Calculated properties

Calculations on MgPdCu2AgBi (Cm, #8) with r²SCAN yield a volume of 17.0 Å³ per atom.
Calculations on Sr2PrY2As4Br (R-3m, #166) with r2SCAN+rVV10 yield a bulk modulus of 56 GPa.
With strained cells' stresses (r2SCAN+U), we obtain for CuAuO2 (P21/c, #14) (temperature: 600, bands: hse06, carriers: electrons, doping: 19) a longitudinal modulus, as AMSET was given it of 105 GPa.
With r2SCAN+rVV10, we obtain for ScAlCO (P-3m1, #164) a formation energy of -1.92 eV per atom.
With PBE0, we obtain for cubic SrHfO3 (Pm-3m) an electronic permittivity of 3.85, a lowest optical vibration at Γ of -34 cm⁻¹ and a highest vibration at Γ, with the longitudinal shift of 763 cm⁻¹.
With strained cells' stresses (r2SCAN), we obtain for CdAsP (I212121, #24) (temperature: 600, bands: hse06, carriers: holes, doping: 19) a longitudinal modulus, as AMSET was given it of 82 GPa.
Calculations on Mg6Be24Se25S5 (Pm) with r2SCAN+rVV10 yield a magnetic moment of 0.00 μB per atom.
Calculations on the (10-11) surface of Mg2Re2Te5 (R-3) with r²SCAN (remark: may be polar) yield a surface energy of 0.18 J/m².
With r²SCAN, we obtain for 4H-ZnS (P63mc) a bulk modulus of 78 GPa. Experiment gives ZnS (sphalerite, F-43m) a bulk modulus of 76.9 GPa.
Calculations on Sc6Fe16Ga7 (Fm-3m, #225) with r²SCAN yield a volume of 14.8 Å³ per atom.
With r2SCANh, we obtain for InSi2P (Pmn21, #31) a volume of 22.5 Å³ per atom.
With r²SCAN, we obtain for a (1 0 0) slab of Sc2FeCu (Fm-3m, #225) a surface energy of 1.60 J/m².
With r2SCAN+rVV10, we obtain for In2S3 (R-3m) a volume of 22.4 Å³ per atom. In the lab, In2S3 (R-3c) shows a volume of 21.83 Å³/atom (diffraction).
Calculations on In3GaN4 (I-42m, #121) with r²SCAN yield a formation energy of -0.20 eV per atom.
With r²SCAN, we obtain for TaGeAs (Pnma, #62) a bulk modulus of 153 GPa.
Calculations on CaPd4As2 (P42/mnm, #136) with r²SCAN yield a resistivity at 300 K of a square wire 8 nm wide in r2SCAN, with any correction for spin-orbit coupling of 45.0 μΩ cm, a Drude lifetime of the electrons at 300 K of 8.2 fs, a phonon-limited resistivity at 77 K by Ziman's formula in r2SCAN, with any correction for spin-orbit coupling of 8.30 μΩ cm, a plasma energy in r2SCAN of 3.67 eV, a rise of the phonon-limited resistivity with temperature at 300 K in r2SCAN, with any correction for spin-orbit coupling of 0.351 % per K and a ratio of the highest to the lowest resistivity by direction in r2SCAN, with any correction for spin-orbit coupling of 1.64.
Calculations on TiVC2 (Pmmn, #59) (spin-orbit: if heavy) with isotropic Eliashberg theory in r2SCAN yield a superconducting temperature by isotropic Eliashberg theory of 12.3 K.
Calculations on SrAlSn (P3m1, #156) with linear response in r2SCAN yield an electron-phonon coupling λ in r2SCAN of 0.64.
Calculations on a (0001) slab of LuMg2S3 (P-3m1, #164) with r²SCAN yield a surface energy of 0.62 J/m².
With r²SCAN, we obtain for TlAlP2 (I-42d, #122) a density of 5.15 g/cm³, an energy above competing phases of 104 meV/atom and a cohesive energy of 3.41 eV/atom.
With r²SCAN, we obtain for Sr4HgSi (Pmn21, #31) a magnetic moment of 0.00 μB per atom.
With r²SCAN, we obtain for HfZr2GeO8 (I-42m) (temperature: 300) a lattice thermal conductivity in its best direction at 300 K by the Boltzmann equation in r2SCAN of 5.28 W/(m K), a mean lattice thermal conductivity with one isotope of each element at 300 K by the Boltzmann equation in r2SCAN of 4.97 W/(m K), a share of the heat-carrying phonons' scattering that is by four-phonon collisions at 300 K by the Boltzmann equation in r2SCAN of 7.5 %, a free path beyond which half of the heat is carried at 300 K by the Boltzmann equation in r2SCAN of 14.4 nm, a lattice thermal conductivity along a at 300 K by the Boltzmann equation in r2SCAN of 5.28 W/(m K) and a lattice thermal conductivity along b at 300 K by the Boltzmann equation in r2SCAN of 5.28 W/(m K).
With r²SCAN, we obtain for a (2 1 0) slab of Cs2SnGe (P-42c, #112) (remark: perhaps lowered by a distortion) a surface energy of 0.22 J/m².
Calculations on a (2 0 -1) slab of TlBi3Te2I6 (C2, #5) with r2SCAN+rVV10 yield a surface energy of 0.22 J/m².
With r²SCAN, we obtain for a (1 0 0) slab of Mg4Si6O6N6Te (P-43m, #215) (remark: may be polar) a surface energy of 1.95 J/m².
With r²SCAN, we obtain for SrZn2Al2Ge2 (R-3m, #166) a density of 4.92 g/cm³, an energy above competing phases of 223 meV/atom, a cohesive energy of 2.95 eV/atom and a states at Fermi level of 0.27 per eV per atom.
With r2SCAN+rVV10, we obtain for HgMoAsPSe2 (P3m1, #156) (no spin) a volume of 22.5 Å³ per atom.
With r2SCAN+rVV10, we obtain for W2SiSe4S2 (P-3m1, #164) a magnetic moment of 0.00 μB per atom.
With r²SCAN, we obtain for BaGaBi (P3m1) a bulk modulus of 35 GPa.
Calculations on BeGeN2 (Pna21, #33) with r2SCAN, Reuss's bound at 300 K yield a Reuss bulk modulus at 300 K by r2SCAN of 200.6 GPa.
Calculations on ZnSiSb2 (I-42d, #122) with r2SCANh (remark: without LO-TO splitting) yield a highest zone-center phonon of 349 cm⁻¹.
With r2SCAN+rVV10, we obtain for Zn2GeAs2I2 (P-4m2, #115) a shear modulus of 18 GPa and a Young's modulus of 44 GPa.